Ca2SiO4 (P21/c): theory against experiment

Volume
- measured: 14.02 Å³/atom (298 K, diffraction)
- calculated, r²SCAN: 12.34 Å³/atom